Computed values

DFT (r2SCAN) gives a (010) slab of calcium yttrium oxide (CaYO4) (#8) (7.5 Å film) a surface energy per unit area of 1.05 J/m^2.
DFT (r2SCAN) predicts that CuAlSeTe (#9) has a directional harmonic mean hole mass ⟨1/mh*⟩⁻¹ of 0.356 m0.
sX-LDA predicts that Rb2HOCl (#11) has a calculated energy gap of 4.69 eV.
DFT (r2SCAN) predicts that the (110) Gd2Ge2O7 surface (#12) (5.5 Å film) has a total magnetic moment per atom of 1.27 Bohr magnetons per atom.
DFT (PBEsol) gives oxygen-site nitrogen in lanthanum tin oxide (La3SnO) (#166) (1 in 7) an energy of substitution of 2.55 eV.
DFT (PBEsol) predicts that ordered CaCd0.25Hg0.75Ge (#121) has a formation energy of -0.46 eV atom⁻¹.
r2SCAN+rVV10 predicts that palladium cobalt nickel germanide (Pd2CoNiGe2) (#115) has a calculated energy gap of 0.00 eV.
HISS gives the neutral carbon self-interstitial in hafnium niobium aluminum carbide (Hf3NbAl2C2) (#156) (32-atom cell) a density of states within about 0.4 eV of the Fermi energy of 0.281 states/eV per atom.
DFT (PBEsol) gives neutral antisite thallium on the scandium sublattice in scandium thallium boride (Sc3TlB) (#221) (35-atom cell) a density of states within about 0.4 eV of the Fermi energy of 0.773 states/eV per atom.
DFT (PBEsol) gives K3InBr4 (I4/mmm) an incompressibility of 17 GPa.
hybrid DFT (HSE06) predicts that a sheet of VCdI4 has an electron affinity (EA) of 3.87 eV.
In the lab, Co3PdN (Pm-3m) shows an ordered moment of 1.2 μB (film, for Co, magnetometry). AM05 gives antiperovskite Co3PdN a density of states within about 0.4 eV of the Fermi energy of 1.155 states/eV per atom, a spin polarization P close to the Fermi level of -62.95 % and a maximum local spin moment of 1.557 μB.
r2SCAN+rVV10 gives cobalt-site aluminum in intermetallic Sc2CoGa (#123) (1 in 8) a density of states within about 0.4 eV of the Fermi energy of 0.418 states/eV per atom, a spin polarization P close to the Fermi level of 20.29 %, a total spin magnetic moment of the cell of 5.962 μB and a maximum local spin moment of 1.562 μB.
DFT-LDA gives a (0001)-oriented film of intermetallic Fe7Ni2 (about 7 Å thick ({111} on the underlying cubic axes), with Ru for the outermost Fe) a density of states within about 0.2 eV of the Fermi energy of 1.758 states/eV per atom, a spin polarization P close to the Fermi level of 15.10 % and a maximum local spin moment of 2.158 μB.
DFT (r2SCAN) gives Mg2CuAs2O8 (#2) (remark: doubtful) a directional harmonic mean hole mass ⟨1/mh*⟩⁻¹ of 3.348 m0.
hybrid DFT (HSE06) gives cesium potassium sulfide (CsKS) (#62) (remark: doubtful: it includes the strain energy of another functional's geometry) a formation energy of -1.11 eV atom⁻¹.
PBEsol+SOC predicts that the (110) intermetallic TiMnRuSn surface (#216) (4.3 Å film) (remark: doubtful) has a workfunction of 4.18 eV.
vdW-DF2 predicts that arsenic-site silicon in calcium copper arsenide (CaCu2As2) (#164) (1 in 18) (remark: doubtful: it includes the strain energy of another functional's geometry) has an energy of substitution of 0.82 eV.
TM gives the (110) intermetallic Ti2CrZn surface (#123) (4.3 Å film) (remark: doubtful: it includes the strain energy of another functional's geometry) a surface energy per unit area of 2.40 J/m^2.
PBEsol+DMFT predicts that intermetallic TiAu3Zn2 (#123) has a maximum long-time d-shell magnetic moment in the paramagnetic phase of 0.564 μB and an instantaneous d-shell moment (maximum over sites) of 1.732 μB.
DFT (r2SCAN) predicts that a neutral interstitial carbon atom in lanthanum zirconium nitride (LaZrN2) (#166) (28-atom cell, from the pure elements) has a formation enthalpy of 3.16 eV.
DFT (PBEsol) predicts that a neutral barium vacancy in double perovskite Ba2CdWO6 (30-atom cell) (remark: doubtful: the moment doesn't fit the electron count, so bands are partly filled on this k-mesh) has a total spin magnetic moment of the cell of 1.774 μB and a maximum local spin moment of 0.210 μB.
DFT (r2SCAN) gives a neutral Cu-on-Pt antisite in WPt2Cu (P4/mmm) (32-atom cell, from the pure elements) a formation enthalpy of 0.86 eV.
r2SCAN+rVV10 predicts that a neutral germanium vacancy in wurtzite-stannite Cu2MnGeSe4 (32-atom cell, from the pure elements) has a formation enthalpy of 2.23 eV.
DFT-LDA gives the (10-11) surface of Ni2CuAl4 (R-3m) (10.4 Å film) a workfunction of 4.42 eV.
hybrid DFT (HSE06) predicts that Mg3MoN4 (Pmn21) has a calculated largest gap near EF of 4.259 eV and a calculated HOMO-LUMO gap of 4.259 eV.
HISS predicts that a neutral palladium vacancy (next to 2 Co, 6 Ni and 4 Pd) in intermetallic Co2Pd3Ni3 (#8) (24-atom cell) (remark: doubtful: the cells may be in different spin or electronic states, so their differences needn't come from the stated change) has a density of states within about 0.4 eV of the Fermi energy of 0.260 states/eV per atom, a spin polarization P close to the Fermi level of -21.75 %, a total spin magnetic moment of the cell of 21.17 μB and a maximum local spin moment of 2.041 μB.
DFT (r2SCAN) predicts that a neutral tin vacancy (5-fold site) in ordered BaMg2Sn1.5Ge0.5 (#115) (30-atom cell, from the pure elements) has a formation enthalpy of 2.02 eV.
hybrid DFT (HSE06) gives the (001) surface of NbCuTe2 (P21/m) (6.9 Å film) (remark: doubtful: it includes the strain energy of another functional's geometry) a surface energy per unit area of 0.44 J/m^2.
HSE06+BSE predicts that an ultrathin sheet of SnPtS2Se2 (#8) (1 layer) has an EB of the lowest-lying direct exciton of 0.677 eV and an optical gap (lowest bright exciton) of 1.697 eV.
PET-MAD-S 1.6 (machine-learned potential) predicts that francium lithium mercury selenide (FrLiHgSe2) (#119) has an incompressibility of 25 GPa.
HSE12s gives thorium sulfide (ThS2) (#225) a calculated minimum direct band gap of 3.240 eV.